Crystal & Symmetry & Theory & Atomic volume [Å³ per atom] & measured \\
\hline
Cu2Si2As3P & C2 & r2SCAN & 19.6 & - \\
TlCaTiNbO$_{6}$ & R3, no. 146 & r2SCAN & 12.7 & - \\
Lu$_{4}$TiSn$_{3}$O$_{14}$ & R$\bar{3}$m, no. 166 & r2SCAN & 12.2 & - \\
Cu$_{2}$Au$_{2}$Sn & R$\bar{3}$m, no. 166 & vdW-DF-cx & 16.0 & - \\
GdScWO$_{6}$ & Pna2$_{1}$, no. 33 & HSE06 & 12.3 & - \\
L12 VNi$_{3}$ & - & r2SCAN & 11.0 & VNi3 (I4/mmm): volume 11.14 Å³/atom (diffraction) \\
CoIrSb$_{6}$ & Pn$\bar{3}$, no. 201 & r2SCAN & 24.3 & - \\
NaCl-type indium(II) selenide & - & r2SCAN & 25.2 & - \\
BaYbFe6Pt2Sb24 & R-3 & r2SCAN & 23.0 & - \\
Tl$_{2}$NiMnO$_{6}$ & R3, no. 146 & r2SCAN+U & 11.2 & - \\
Sc$_{6}$HfTa$_{2}$C$_{6}$N$_{3}$ & C2/m, no. 12 & r2SCAN & 11.8 & - \\
CuAuGaAlTe4 & I-4 & r2SCAN & 28.7 & - \\
TaNb$_{6}$Al & Pm$\bar{3}$, no. 200 & r2SCAN & 17.9 & - \\
C$_{2}$H$_{4}$B$_{7}$N$_{7}$ & Pm, no. 6 & r2SCAN+rVV10 & 8.2 & - \\
CdZnP4 & Pc & HSEsol & 21.3 & - \\
Ag (metallic silver) & I$\bar{4}$3d, no. 220 & r2SCAN & 17.5 & Ag (Fm-3m): volume 17.05 Å³/atom (293 K, diffraction) \\
Mg$_{2}$Zn$_{2}$RuMo$_{5}$N$_{10}$ & P6$_{3}$/mmc, no. 194 & r2SCAN & 9.8 & - \\
TiNbO$_{4}$ & P2$_{1}$, no. 4 & r2SCAN+U & 10.5 & - \\
CeHf$_{7}$O$_{16}$ & P$\bar{1}$, no. 2 & r2SCAN & 11.9 & - \\
LiMgHfB$_{6}$ & P$\bar{6}$m2, no. 187 & r2SCAN & 9.4 & - \\
Sc$_{3}$GaO & Pm$\bar{3}$m, no. 221 & PBEsol & 15.9 & - \\
RuO(OH) & P21/c & r2SCAN & 8.2 & - \\
LaSn$_{3}$ (lanthanum tristannide) & Cmcm, no. 63 & LDA & 27.6 & LaSn3 (Pm-3m): volume 27.34 Å³/atom (diffraction) \\
TlTaO$_{3}$ & C2/m, no. 12 & r2SCAN & 16.7 & - \\
Sn2Te3 & R-3m & rev-vdW-DF2 & 31.7 & - \\
NaInBi & P4/nmm, no. 129 & r2SCAN+rVV10 & 32.5 & - \\
TiW$_{3}$O$_{8}$ & Pm, no. 6 & r2SCAN+U & 10.9 & - \\
MgVO3 & Pnma & r2SCAN+U & 9.5 & MgVO3 (Cmmm): volume 13.88 Å³/atom (diffraction) \\
Bi$_{5}$Ga$_{2}$O$_{5}$F$_{6}$ & P4/mmm, no. 123 & r2SCAN & 15.4 & - \\
ScMo(BO3)2 & R-3 & r2SCAN & 10.0 & - \\
LaIr$_{3}$B$_{2}$ & P6/mmm, no. 191 & r2SCAN & 13.9 & volume 13.82 Å³/atom (diffraction) \\
CuZnVO4 & C2221 & r2SCAN+U & 13.7 & - \\